* sodium auride (space group Fd3̄m), on the lattice of NaIn: GGA-PBE density of states within about 0.2 eV of the Fermi energy 0.350 states/eV per atom, Fermi-surface average of vF 6.498 10⁵ m/s
* titanium monosilicide (space group Fm3̄m): DFT-LDA density of states within about 0.2 eV of the Fermi energy 0.300 states/eV per atom, Fermi-surface average of vF 3.578 10⁵ m/s
* rock-salt cadmium(II) telluride: RPBE+SOC density of states within about 0.2 eV of the Fermi energy 0.431 states/eV per atom, Fermi-surface average of vF 5.073 10⁵ m/s
* YGa₂ (space group P6/mmm), at 4 GPa: r2SCAN+SOC density of states within about 0.2 eV of the Fermi energy 0.351 states/eV per atom, Fermi-surface average of vF 6.957 10⁵ m/s
* AgCNi₃ (space group Pm3̄m), on the lattice of MgCNi3: revPBE density of states within about 0.2 eV of the Fermi energy 0.872 states/eV per atom, spin polarisation of the electronic states near the Fermi level 14.11 %, maximum atom-resolved spin moment 0.218 μB
* AlB2-type NbB2 (space group P6/mmm): rev-vdW-DF2 density of states within about 0.2 eV of the Fermi energy 0.345 states/eV per atom, Fermi-surface average of vF 8.190 10⁵ m/s
* beta-Sn (space group I41/amd), +1% biaxial strain in the (001) plane: PBE+D3(BJ) density of states within about 0.2 eV of the Fermi energy 0.482 states/eV per atom, Fermi-surface average of vF 12.70 10⁵ m/s, elastic strain energy 2.054 meV per atom, average in-plane normal stress (+ tensile, − compressive) 1.213 GPa
* tetragonal zirconium(II) hydride: GGA-PBEsol density of states within about 0.2 eV of the Fermi energy 0.194 states/eV per atom, Fermi-surface average of vF 4.503 10⁵ m/s, G_Hill 34.87 GPa, E_VRH 96.67 GPa, C11 244.9 GPa, C12 95.97 GPa
* delta′-niobium(III) nitride (space group P6₃/mmc), +1% biaxial strain in the (0001) plane: GGA-PBE density of states within about 0.2 eV of the Fermi energy 0.210 states/eV per atom, Fermi-surface average of vF 4.809 10⁵ m/s, elastic strain energy 4.749 meV per atom, average in-plane normal stress (+ tensile, − compressive) 6.762 GPa
* AgAuSn₂ (space group P3̄m1): r²SCAN density of states within about 0.2 eV of the Fermi energy 0.352 states/eV per atom, Fermi-surface average of vF 10.54 10⁵ m/s, G_Hill 20.84 GPa, E_VRH 56.99 GPa, C11 95.74 GPa, C12 70.20 GPa
* fcc elemental lithium: DFT-LDA density of states within about 0.2 eV of the Fermi energy 0.505 states/eV per atom, Fermi-surface average of vF 7.810 10⁵ m/s, Drude plasma energy ħω_p averaged over directions 6.582 eV, ρ0λ averaged over transport directions 9.416 10⁻¹⁶ Ω m² [measured: Li (Im-3m): plasma energy = 6.4 eV (by fitting optical data)]
* Hf₄CN₃ (space group Pm3̄m): GGA-PBEsol density of states within about 0.2 eV of the Fermi energy 0.257 states/eV per atom
* LaIrSi3 (space group I4mm), +2% biaxial strain in the (001) plane, other dimensions held: PW91 density of states within about 0.2 eV of the Fermi energy 0.341 states/eV per atom, elastic strain energy 12.17 meV per atom, average in-plane normal stress (+ tensile, − compressive) 4.978 GPa
* SrCd4 (space group I4/mmm): WC density of states within about 0.2 eV of the Fermi energy 0.497 states/eV per atom
* rock-salt carborundum (space group Fm3̄m): DFT-LDA density of states within about 0.2 eV of the Fermi energy 0.138 states/eV per atom
* MoPt2-type VPt₂: GGA-PBEsol density of states within about 0.2 eV of the Fermi energy 0.676 states/eV per atom, Fermi-surface average of vF 4.691 10⁵ m/s, G_Hill 134.4 GPa, E_VRH 347.8 GPa, νH 0.294, vL (polycrystal) 5.164 km s⁻¹
* In (space group I4/mmm): AM05 density of states within about 0.2 eV of the Fermi energy 0.447 states/eV per atom, Fermi-surface average of vF 15.34 10⁵ m/s, Drude plasma energy ħω_p averaged over directions 10.74 eV, ħω_p,ab 10.89 eV, ħω_p,c 10.44 eV, ρ0λ averaged over transport directions 7.000 10⁻¹⁶ Ω m² [measured: plasma energy = 10.9 eV (unrestricted Drude plus two-Lorentz fit)]
* Li₃Au (space group Fm3̄m), +3% uniaxial strain along [001]: GGA-PBE density of states within about 0.2 eV of the Fermi energy 0.329 states/eV per atom, Fermi-surface average of vF 7.409 10⁵ m/s, elastic strain energy 0.380 meV per atom, longitudinal stress in uniaxial tension (+) or compression (−) 0.237 GPa
* B2 RuGa (space group Pm-3m): GGA-PBEsol density of states within about 0.2 eV of the Fermi energy 0.868 states/eV per atom, Fermi-surface average of vF 4.934 10⁵ m/s, Drude plasma energy ħω_p averaged over directions 7.541 eV, ρ0λ averaged over transport directions 5.696 10⁻¹⁶ Ω m²
* YPt2 (space group Fd-3m): GGA-PBE density of states within about 0.2 eV of the Fermi energy 0.556 states/eV per atom
* fluorite-type CoSi2 (space group Fm-3m), at 20 GPa: vdW-DF-cx density of states within about 0.2 eV of the Fermi energy 0.314 states/eV per atom, Fermi-surface average of vF 7.909 10⁵ m/s
* WTaC₂ (space group P3m1): RPBE density of states within about 0.2 eV of the Fermi energy 0.612 states/eV per atom, Fermi-surface average of vF 3.644 10⁵ m/s
* CuAl (space group P2/m): r²SCAN density of states within about 0.2 eV of the Fermi energy 0.303 states/eV per atom
* L10 titanium monoaluminide: r²SCAN density of states within about 0.2 eV of the Fermi energy 0.795 states/eV per atom, Fermi-surface average of vF 4.097 10⁵ m/s, Drude plasma energy ħω_p averaged over directions 5.008 eV, ħω_p,ab 5.199 eV, ħω_p,c 4.602 eV, ρ0λ averaged over transport directions 9.104 10⁻¹⁶ Ω m²
* Hf₂CN (space group P3̄m1): r²SCAN density of states within about 0.2 eV of the Fermi energy 0.269 states/eV per atom, Fermi-surface average of vF 5.838 10⁵ m/s, Drude plasma energy ħω_p averaged over directions 4.596 eV, ħω_p,ab 3.846 eV, ħω_p,c 5.811 eV, ρ0λ averaged over transport directions 14.28 10⁻¹⁶ Ω m²
* body-centered cubic elemental tantalum: GGA-PBEsol density of states within about 0.2 eV of the Fermi energy 1.300 states/eV per atom, Fermi-surface average of vF 6.163 10⁵ m/s, G_Hill 71.26 GPa, E_VRH 191.9 GPa, C11 289.9 GPa, C12 167.7 GPa [measured: shear modulus = 68.9 GPa (fiber), Young's modulus = 190 GPa, C11 = 267 GPa (bcc, single crystal, 298 K), C12 = 154.46 GPa (cubic, single crystal, 298 K)]
* B2 CaPd: GGA-PBE density of states within about 0.2 eV of the Fermi energy 0.390 states/eV per atom, Fermi-surface average of vF 6.523 10⁵ m/s, G_Hill 20.85 GPa, E_VRH 55.59 GPa, C11 74.93 GPa, C12 45.63 GPa
* LiTiO₂ (space group I4₁/amd): GGA-PBEsol density of states within about 0.2 eV of the Fermi energy 0.295 states/eV per atom, G_Hill 136.2 GPa, E_VRH 328.5 GPa, C11 474.9 GPa, C12 97.91 GPa, C13 65.72 GPa
* ScAg₂Mg (space group Fm3̄m), on the lattice of ScAg2Al: LDA (VWN)+SOC density of states within about 0.2 eV of the Fermi energy 0.632 states/eV per atom, Fermi-surface average of vF 5.168 10⁵ m/s
* HfZrN₂ (space group P4/mmm): optB88-vdW density of states within about 0.2 eV of the Fermi energy 0.317 states/eV per atom, Fermi-surface average of vF 9.959 10⁵ m/s
* CsCl-type AlIr: LAK (remark: doubtful) density of states within about 0.2 eV of the Fermi energy 0.200 states/eV per atom, Fermi-surface average of vF 3.619 10⁵ m/s
* titanium nickelide (space group P4/nmm): GGA-PBEsol density of states within about 0.2 eV of the Fermi energy 1.188 states/eV per atom, Fermi-surface average of vF 2.274 10⁵ m/s, Drude plasma energy ħω_p averaged over directions 3.950 eV, ħω_p,ab 4.221 eV, ħω_p,c 3.342 eV, ρ0λ averaged over transport directions 9.203 10⁻¹⁶ Ω m²